First-principles data

Formula	Space group	Case	experiment	Theory	Remark	Volume [Å³ per atom]
Ti3Ta3Al2C4	P-3m1	-	-	r2SCAN	-	13.0
CrMn2Pt	P4/mmm	-	-	TM	doubtful	13.5
Hf2N2S	P-3m1	uniaxial [0001] strain of +0.75%	-	N12	-	13.7
WGe	P213	-	-	r2SCAN	-	15.4
ordered Ta0.5Nb0.5PtS3Se	Cm	-	-	HSE06+D3(BJ)	-	18.1
BaSrCaMoO6	F-43m	-	-	PBEsol	-	14.2
Pd4PtAg4	I4/mmm	+2% uniaxial strain along [001]	-	HSE06	-	16.1
ordered Sn0.1Ge0.3Si0.6	I-4m2	-	-	MACE-MPA-0 (machine-learned potential)	-	22.6
HgPt3Al8	Pm-3m	-	-	PBEsol	-	17.8
W2TiMoTe8	P-6m2	uniaxial [11-20] strain of -1.5%	-	rVV10	-	26.9
Cs2AgTaSe4	Fddd	-	-	HSE06	-	37.2
L12 PdCu3	Pm-3m	-	volume 12.56 Å³/atom (diffraction)	HSE06	-	12.8
BTe	R-3m	-	-	rev-vdW-DF2	-	20.7
Li2ScTlS2Se2	P1	-	-	PBEsol	-	24.4
Mg2ZnCdTe4	Pm	-	-	AM05	-	33.3
Rb2K3AuO2Te	Pmm2	-	-	r2SCAN	-	31.4
HfPtS2Se2	P-3m1	-	-	r2SCAN+D3(BJ)	-	22.3
PbFeO3	Pm-3m	-	-	HSE12	-	11.6
ordered Cd0.5Hg0.5O	I-42d	-	Cd0.5Hg0.5O (C2/m): volume 15.04 Å³/atom (diffraction)	MACE-MPA-0 (machine-learned potential)	-	17.9
Ta6W4CuRh	I4/mmm	-	-	SOGGA11	-	16.9
GaAl4N2As3	I-4m2	-	-	r2SCAN	-	16.8
ordered Sc0.5Al0.5N	R3m	at 4 GPa	-	LDA	-	11.8
NiCuGa	Amm2	-	-	PBEsol	-	13.8
Mn3RuSn8	P422	-	-	MACE-MPA-0 (machine-learned potential)	-	20.3